cubic Co3O4 | PBEsol (remark: not the ground state) | cell volume per atom 9.1 Å³/atom; vs experiment: volume = 9.43 Å³/atom (296 K, diffraction)
CrSe2Te2V (space group P-6m2, no. 187) | rev-vdW-DF2 | net magnetization 0.17 Bohr magnetons per atom
fluorite-type CoSi2, at 6 GPa | PBE | lowest ω_opt(Γ) (< 0 if imaginary) 349.5 1/cm
Al2CNZr4 (space group P312, no. 149) | PBEsol | N(E) within ~0.4 eV of E_F 0.363 states/eV per atom | total-energy difference E − E(ordered P-3m1) -18.04 meV atom⁻¹